iridium
functional: r2SCAN meta-GGA
volume per atom: 14.2 Å³ per atom
measured: volume = 14.15 Å³/atom (diffraction)

InGaSe2, sheet, +1.6% uniaxial strain in its plane, at right angles to a shortest lattice vector, other dimensions held
functional: DFT (PBE)
remark: doubtful
EA: 4.54 eV

ferruccite (sodium fluoroborate) [Cmcm, No. 63], +3.6% shear, axes [010] and [001]
functional: r2SCAN meta-GGA
static ε<sub>r</sub>: 4.1

Ta<sub>2</sub>WMoSe<sub>8</sub> [Pmm2, No. 25], under biaxial strain of +2.4% in the (010) plane
functional: PBE+D3(BJ)
remark: doubtful
electronic DOS in a window of about ±0.4 eV centered on the Fermi energy: 0.464 states/eV per atom

Sr<sub>2</sub>TiRuO<sub>6</sub> [P4/mmm, No. 123], under biaxial strain of +2.4% in the (100) plane
functional: r2SCAN meta-GGA
electronic DOS in a window of about ±0.2 eV centered on the Fermi energy: 0.136 states/eV per atom
spin polarization near the Fermi level: -78.39 %
largest local magnetic moment (spin contribution): 1.427 μ_B
E<sub>strain</sub>: 16.12 meV per atom
⟨σ<sub>∥</sub>⟩ (tension positive): 8.751 GPa

nickel monosilicide [Pmmn, No. 59], under biaxial strain of -1.2% in the (100) plane
functional: PET-MAD-S 1.6 (machine-learned potential)
lowest ω<sub>opt</sub>(Γ) (< 0 if imaginary): 185.3 cm⁻¹

Al<sub>5</sub>Co<sub>2</sub>MnPtNi [Pm, No. 6]
functional: SevenNet-l3i5 (machine-learned potential)
compression modulus: 181 GPa

HgZn<sub>3</sub>S<sub>3</sub>Se [P3m1, No. 156]
functional: DFT (PBEsol)
remark: doubtful
average ε<sub>∞</sub>: 7.449
polarization-averaged long-wavelength refractive index: 2.729

B<sub>2</sub>NAs [R3m, No. 160]
functional: GFN1-xTB (tight binding)
volume per atom: 9.7 Å³ per atom

palladium
functional: CHGNet 0.3.0 (machine-learned potential)
polycrystalline longitudinal sound velocity: 4.202 km/s
polycrystalline transverse sound velocity: 1.635 km/s
Debye characteristic temperature from elastic data: 221.6 K
measured: longitudinal speed of sound = 4540 m/s (fcc, 293 K), transverse speed of sound = 1900 m/s (fcc), Debye temperature = 271 K (calorimetric)

HfSiC2 [P3m1]
functional: MACE-MPA-0 (machine-learned potential)
volume per atom: 13.2 Å³ per atom

ordered W<sub>0.5</sub>Mo<sub>0.5</sub>O<sub>3</sub> [Cmm2, No. 35], -1.5% uniaxial deformation along [001]
functional: DFT (PBE)
remark: doubtful
harmonic mean of the directional hole effective masses: 1.899 m_e